Simulation summary

* cubic InAs (space group F-43m), uniaxially strained by -0.75% along [111]: LDA lattice parameter a 6.020 Å, crystallographic density Dx 5.776 g/cm³, mean nearest-neighbour distance 2.603 Å, shortest center-to-vertex distance in the In coordination polyhedron 2.603 Å, maximum first-shell bond length around indium 2.608 Å, strain averaged over the two transverse directions 0.201 % [measured: unstrained InAs (F-43m): density 5.7 g/cm³; unstrained InAs (zinc blende, F-43m): a = 6.05 Å]
* Pt2Te3 (space group R-3m): PBE+D3(BJ) lattice parameter a 4.018 Å, c lattice constant 49.94 Å, crystallographic density Dx 11.03 g/cm³, mean nearest-neighbour distance 2.663 Å, shortest center-to-vertex distance in the Pt coordination polyhedron 2.618 Å, maximum first-shell bond length around platinum 2.730 Å [measured: a = 4.003, c = 50.89 Å (rhombohedral, hexagonal axes)]
* AuBiTe2 (space group P3m1): PBE+D3(BJ) (remark: doubtful) lattice parameter a 4.459 Å
* Ta2Nb4AsP5 (space group Cm), uniaxially strained by +1% along [010]: r²SCAN lattice parameter a 11.93 Å, unit-cell edge length b 3.376 Å, c lattice constant 10.05 Å, crystallographic density Dx 8.236 g/cm³, mean nearest-neighbour distance 2.542 Å, shortest center-to-vertex distance in the Ta coordination polyhedron 2.532 Å
* L21-TiNi2Al: PBE lattice parameter a 5.896 Å, crystallographic density Dx 6.231 g/cm³, mean nearest-neighbour distance 2.553 Å [measured: a = 5.85 Å (L2_1 (Heusler)), density 6.38 g/cm³ (DO3)]
* Si3As3N (space group P6_3/m), -1.5% (0001) biaxial strain: r²SCAN lattice parameter a 9.116 Å, c lattice constant 3.885 Å, crystallographic density Dx 3.837 g/cm³, mean nearest-neighbour distance 2.005 Å, shortest center-to-vertex distance in the As coordination polyhedron 2.357 Å, maximum first-shell bond length around arsenic 2.358 Å
* Fe3NiB2 (space group Fmm2): PBEsol lattice parameter a 4.164 Å, unit-cell edge length b 7.036 Å, c lattice constant 7.093 Å, crystallographic density Dx 7.921 g/cm³, mean nearest-neighbour distance 2.118 Å, shortest center-to-vertex distance in the Fe coordination polyhedron 2.129 Å
* tetragonal EuTiO3, +1.2% (001) biaxial strain: LDA lattice parameter a 5.433 Å, c lattice constant 7.715 Å, crystallographic density Dx 7.229 g/cm³, mean nearest-neighbour distance 2.049 Å, shortest center-to-vertex distance in the O coordination polyhedron 1.929 Å, maximum first-shell bond length around oxygen 1.956 Å [measured: unstrained EuTiO3 (perovskite type, Pm-3m): density 6.952 g/cm³ (X-ray cell volume); unstrained EuTiO3 (tetragonal perovskite, I4/mcm): a = 5.512, c = 7.816 Å (100 K, synchrotron powder XRD)]
* GeBiSb3Te7 (space group P3m1), -2.4% (0001) biaxial strain: rev-vdW-DF2 lattice parameter a 4.222 Å, c lattice constant 24.40 Å, crystallographic density Dx 6.789 g/cm³, mean nearest-neighbour distance 3.018 Å, shortest center-to-vertex distance in the Sb coordination polyhedron 3.001 Å, maximum first-shell bond length around antimony 3.178 Å
* Tm3FeSi3 (space group C2/m): PBE lattice parameter a 10.35 Å, unit-cell edge length b 4.115 Å, c lattice constant 13.32 Å, interaxial angle β in the conventional cell 111.1 °
* ZrTiNbN3 (space group Imm2): PBEsol lattice parameter a 3.095 Å, unit-cell edge length b 4.391 Å, c lattice constant 9.329 Å, crystallographic density Dx 7.178 g/cm³, mean nearest-neighbour distance 2.157 Å
* Sc3Co2Si3 (space group Cmcm): PBEsol lattice parameter a 3.892 Å, unit-cell edge length b 9.844 Å, c lattice constant 12.69 Å, crystallographic density Dx 4.603 g/cm³, mean nearest-neighbour distance 2.449 Å, shortest center-to-vertex distance in the Si coordination polyhedron 2.255 Å
* Co2SiO4 (space group Fd-3m), spins ferromagnetic: PBE lattice parameter a 8.157 Å, crystallographic density Dx 5.139 g/cm³, mean nearest-neighbour distance 1.788 Å [measured: Co2SiO4 (spinel, Fd-3m): a = 8.14 Å (high-pressure form); Co2SiO4 (γ (spinel), Fd-3m): density 5.173 g/cm³ (296 K, X-ray diffraction)]
* Hf3TiO8 (space group Immm), +2.25% (001) biaxial strain: PBEsol lattice parameter a 6.417 Å, unit-cell edge length b 6.879 Å, c lattice constant 6.678 Å, crystallographic density Dx 8.014 g/cm³, mean nearest-neighbour distance 2.038 Å, shortest center-to-vertex distance in the Ti coordination polyhedron 1.979 Å
* Sr2InSbN4 (space group C2/m), -1.5% biaxial strain in the (001) plane: PBE lattice parameter a 11.61 Å, unit-cell edge length b 3.406 Å, c lattice constant 6.024 Å, crystallographic density Dx 6.629 g/cm³, mean nearest-neighbour distance 2.338 Å, shortest center-to-vertex distance in the In coordination polyhedron 2.361 Å
* ScInN2 (space group P4/mmm), uniaxially strained by -1% along [110]: PBEsol lattice parameter a 3.207 Å, c lattice constant 4.617 Å, crystallographic density Dx 6.568 g/cm³, mean nearest-neighbour distance 2.253 Å, shortest center-to-vertex distance in the In coordination polyhedron 2.253 Å, maximum first-shell bond length around indium 2.309 Å
* brannerite-type ZnV2O6 (space group C2/m): r²SCAN lattice parameter a 9.259 Å, unit-cell edge length b 3.496 Å, c lattice constant 6.574 Å, crystallographic density Dx 4.431 g/cm³, mean nearest-neighbour distance 1.746 Å, interaxial angle β in the conventional cell 112.0 ° [measured: a = 9.265, b = 3.524, c = 6.589 Å (monoclinic ambient phase, 300 K, powder XRD, on the paper's own axes); ZnV2O6 (C2): density 4.38 g/cm³ (single crystal, X-ray density)]
* GeSi5C5Sn (space group R3), -1% (0001) biaxial strain: PBE lattice parameter a 5.671 Å, c lattice constant 16.35 Å, crystallographic density Dx 4.287 g/cm³, mean nearest-neighbour distance 1.947 Å, shortest center-to-vertex distance in the Sn coordination polyhedron 2.214 Å, maximum first-shell bond length around tin 2.237 Å
* B2 RhAl (space group Pm-3m), at 3 GPa: r²SCAN lattice parameter a 2.964 Å, crystallographic density Dx 8.279 g/cm³, mean nearest-neighbour distance 2.567 Å, shortest center-to-vertex distance in the Rh coordination polyhedron 2.567 Å, maximum first-shell bond length around rhodium 2.567 Å, volume change -1.323 % [measured: RhAl (CsCl type, Pm-3m) at ambient pressure: a = 2.98 Å; RhAl (Pm-3m) at ambient pressure: density 8.1 g/cm³ (X-ray)]
* Cu3In2AlO6 (space group C2/m): PBEsol lattice parameter a 11.58 Å, unit-cell edge length b 3.137 Å, c lattice constant 9.399 Å, crystallographic density Dx 6.048 g/cm³, mean nearest-neighbour distance 1.894 Å, interaxial angle β in the conventional cell 119.1 °
* WS2, free-standing 2D crystal: PBEsol lattice parameter a 3.146 Å, mean nearest-neighbour distance 2.399 Å, thickness between the outermost atoms 3.136 Å
* Zr2CN (space group P4/mmm), uniaxially strained by +1.5% along [001]: PBEsol lattice parameter a 3.255 Å, c lattice constant 4.680 Å, crystallographic density Dx 6.980 g/cm³, mean nearest-neighbour distance 2.302 Å, shortest center-to-vertex distance in the C coordination polyhedron 2.302 Å, maximum first-shell bond length around carbon 2.340 Å
* TiNbO4 (space group P-421m): PBE lattice parameter a 4.766 Å, c lattice constant 6.020 Å, crystallographic density Dx 4.973 g/cm³, mean nearest-neighbour distance 2.003 Å, minimum pair distance r_min around Nb sites 1.992 Å
* Hf6CoBi2 (space group P-62m), +1.5% (0001) biaxial strain: PBE lattice parameter a 7.982 Å, c lattice constant 3.586 Å, crystallographic density Dx 12.99 g/cm³, mean nearest-neighbour distance 2.850 Å, shortest center-to-vertex distance in the Hf coordination polyhedron 2.593 Å, maximum first-shell bond length around hafnium 3.586 Å [measured: unstrained Hf6CoBi2 (P-62m): a = 7.778, c = 3.626 Å (polycrystal, powder XRD)]
* Cr2SeTe (space group Pmn2_1): PBEsol lattice parameter a 3.881 Å, unit-cell edge length b 6.048 Å, c lattice constant 6.581 Å, crystallographic density Dx 6.676 g/cm³, mean nearest-neighbour distance 2.631 Å, shortest center-to-vertex distance in the Se coordination polyhedron 2.591 Å
* WMo2ReS8 (space group P3m1): PBE+D3(BJ) lattice parameter a 3.149 Å, c lattice constant 24.02 Å, crystallographic density Dx 6.592 g/cm³, mean nearest-neighbour distance 2.400 Å, shortest center-to-vertex distance in the Mo coordination polyhedron 2.399 Å, maximum first-shell bond length around molybdenum 2.401 Å
* GeSiN2O (space group P21), +3% biaxial strain in the (100) plane: PBE lattice parameter a 5.346 Å, unit-cell edge length b 5.178 Å, c lattice constant 5.592 Å, crystallographic density Dx 3.497 g/cm³, mean nearest-neighbour distance 1.717 Å, shortest center-to-vertex distance in the Si coordination polyhedron 1.645 Å
* LiPtIn2 (space group Fm-3m): PBE lattice parameter a 6.609 Å, crystallographic density Dx 9.931 g/cm³, mean nearest-neighbour distance 2.862 Å
* Ca4MnFe8O17 (space group C2): PBE+U lattice parameter a 10.57 Å, unit-cell edge length b 6.074 Å, c lattice constant 11.49 Å, interaxial angle β in the conventional cell 98.50 °
* CaSrHf2O6 (space group P4/mmm): PBEsol lattice parameter a 4.077 Å, c lattice constant 8.152 Å, crystallographic density Dx 7.117 g/cm³, mean nearest-neighbour distance 2.202 Å, shortest center-to-vertex distance in the Hf coordination polyhedron 2.022 Å, maximum first-shell bond length around hafnium 2.054 Å
* In2V2O3S3 (space group C2), ISPIN = 1: PBE lattice parameter a 10.54 Å, unit-cell edge length b 5.805 Å, c lattice constant 6.228 Å, crystallographic density Dx 4.734 g/cm³, mean nearest-neighbour distance 2.127 Å
* rutile TiO2, +1.5% (001) biaxial strain: PBE lattice parameter a 4.716 Å, c lattice constant 2.942 Å, crystallographic density Dx 4.053 g/cm³, mean nearest-neighbour distance 1.959 Å, shortest center-to-vertex distance in the O coordination polyhedron 1.959 Å, maximum first-shell bond length around oxygen 2.041 Å [measured: unstrained TiO2 (rutile, P42/mnm): a = 4.593, c = 2.961 Å, density 4.1 g/cm³ (powder)]